We ran WC on CaIn2Sb (space group P4/mmm) (on the lattice of CaIn2Bi) and found that its electronic density of states near the Fermi level (within about 0.2 eV) is 0.437 states/eV per atom. When rhombohedral Ba2Pd6GaAs (space group R-3m, no. 166) is calculated with r2SCAN meta-GGA, the electronic density of states near the Fermi level (within about 0.2 eV) is 0.291 states/eV per atom, the VRH shear modulus G is 21.92 GPa, the E_Hill is 60.69 GPa, the c11 is 133.3 GPa, the c12 is 67.98 GPa and the c13 is 69.18 GPa. When cubic Ru2Si (space group Fm-3m, no. 225) is calculated with GGA-PBEsol, the cell volume per atom is 14.4 Å³/atom. We ran GGA-PBEsol on monoclinic HNiOCl (space group Cm, no. 8) (up-up-down magnetic order) and found that its mean NN distance is 1.564 angstrom. When rhombohedral Ag6SbPTe6 (space group R3m, no. 160) is calculated with MACE-MPA-0 (machine-learned potential) (remark: without LO-TO splitting), the highest Γ-point phonon frequency is 263 cm-1. When orthorhombic Ti3V2Hf3 (space group Immm, no. 71) is calculated with r2SCAN meta-GGA, the electronic density of states near the Fermi level (within about 0.2 eV) is 1.828 states/eV per atom. We ran r2SCAN-L on Hf2N (space group P42/mnm) and found that its ΔEf is -1.33 eV per atom. We ran SevenNet-0 (machine-learned potential) on orthorhombic Sr4Al5Cd (space group Amm2, no. 38) (remark: doubtful: it relaxed to a cell whose proportions differ from the given one's by over 8%) and found that its ΔEf is -0.22 eV per atom. When orthorhombic TaVIr10 (space group Imm2, no. 44) (+3.6% equibiaxial strain in (001), other strain components zero) is calculated with PET-OMat-S (machine-learned potential), the total energy per atom referenced to zero strain is 77.39 meV/atom and the mean in-plane stress (negative in compression) is 21.89 GPa. We ran DFT-LDA on hexagonal Ti3Al (space group P6_3/mmc, no. 194) (remark: doubtful: it includes the strain energy of another functional's geometry) and found that its ΔEf is -0.29 eV per atom. Experimentally, it has a formation enthalpy of -23.5 kcal/mol (298 K). We ran r2SCAN+D3(BJ) on triclinic C3H6N8 (space group P-1, no. 2) (under 1.5 GPa pressure) and found that its length of lattice vector a is 6.033 angstrom, its cell length b is 6.866 angstrom, its c-axis length is 7.791 angstrom, its density is 1.915 g cm⁻³, its mean NN distance is 1.165 angstrom and its minimum distance from C to its nearest neighbors is 1.305 angstrom. When triclinic C4H6N2O4 (space group P-1, no. 2) (under 3 GPa pressure) is calculated with TASK (remark: doubtful), the electron effective mass m* is 3.80 m₀. When orthorhombic In6NSb5 (space group Pmmm, no. 47) is calculated with r2SCAN meta-GGA, the ΔEf is 0.32 eV per atom. We ran GGA-PBEsol on orthorhombic Sr3GeO (space group Pnma, no. 62) ((001) plane strained biaxially by +0.75%) and found that its cell volume per atom is 25.5 Å³/atom. In experiments on unstrained Sr3GeO (Pnma), the volume is 25.73 Å³/atom (diffraction). When orthorhombic Gd3RuO7 (space group Cmcm, no. 63) (-2.25% equibiaxial strain in (010), other strain components zero) is calculated with PET-OMat-S (machine-learned potential), the total energy per atom referenced to zero strain is 17.18 meV/atom and the mean in-plane stress (negative in compression) is -9.561 GPa. When rhombohedral Hf2MnOs3 (space group R-3m, no. 166) is calculated with mBEEF (remark: doubtful: it includes the strain energy of another functional's geometry), the ΔEf is -0.42 eV per atom.